Within HSE06, orthorhombic B₂AsP [Pna2₁] is found to have a calculated minimum direct energy gap of 1.82 eV.
Within HSE06, AgGaTeS [Pna21] is found to have a calculated minimum direct energy gap of 1.65 eV.
orthorhombic MnGeO₄ [Cmmm] was studied in HSE06, where its calculated minimum direct energy gap equals 2.62 eV and its bandgap calculated with spin–orbit coupling (SOC) equals 2.26 eV.
cubic ScLu₃O₆ [Ia-3] was studied in HSE06, where its calculated minimum direct energy gap equals 5.41 eV.
Within HSE06, monoclinic Mn₄AgO₈ [P2/m] is found to have a calculated minimum direct energy gap of 2.05 eV.
Within HSE06, rhombohedral MgCuTmS₃ [R3m] (remark: 4f levels left out) is found to have a calculated minimum direct energy gap of 3.16 eV and a bandgap calculated with spin–orbit coupling (SOC) of 2.46 eV.
orthorhombic Hg₂Ag₂GeO₄ [I222] was studied in HSEsol, where its calculated minimum direct energy gap equals 1.08 eV, its ρ equals 9.25 g/cm3 and its signed distance to the hull of all other phases (positive above) equals 61 meV per atom.
Within HSE06, Ni2In-type Cs2Pt [P63/mmc] is found to have a calculated minimum direct energy gap of 1.86 eV.
Within HSE06, MgSeO4 [Cmcm] is found to have a calculated minimum direct energy gap of 5.57 eV, a ρ of 3.77 g/cm3 and a signed distance to the hull of all other phases (positive above) of -57 meV per atom.
Experiment gives HgSe (F-43m) a band gap of 0.0 eV (zero-gap material). cinnabar-type HgSe [P3₂21] was studied in HSE06, where its calculated minimum direct energy gap equals 1.49 eV.
Within HSE06, trigonal Tl₂SiF₆ [P-3m1] is found to have a calculated minimum direct energy gap of 6.32 eV and a bandgap calculated with spin–orbit coupling (SOC) of 5.99 eV.
Within HSE06, CaGa2O4 [Fd-3m] is found to have a calculated minimum direct energy gap of 4.58 eV and a bandgap calculated with spin–orbit coupling (SOC) of 4.53 eV.
When LiVO3 (C2/c) is measured, the band gap is 3.1 eV (powder, 295 K, diffuse reflectance). When LiVO3 (monoclinic, C2/c) is measured, the density is 3.0005 g/cm³. LiVO3 [R3c] was studied in HSEsol, where its calculated minimum direct energy gap equals 4.21 eV, its ρ equals 3.84 g/cm3 and its signed distance to the hull of all other phases (positive above) equals 35 meV per atom.
triclinic SnNaKSi₃As₆ [P-1] was studied in HSE06, where its calculated minimum direct energy gap equals 1.61 eV.
Within r2SCAN+rVV10, orthorhombic MgCs₂Te₂ [Cmc2₁] is found to have a calculated minimum direct energy gap of 1.86 eV.
Within HSE06, monoclinic BiCsSb [C2/m] is found to have a calculated minimum direct energy gap of 0.62 eV.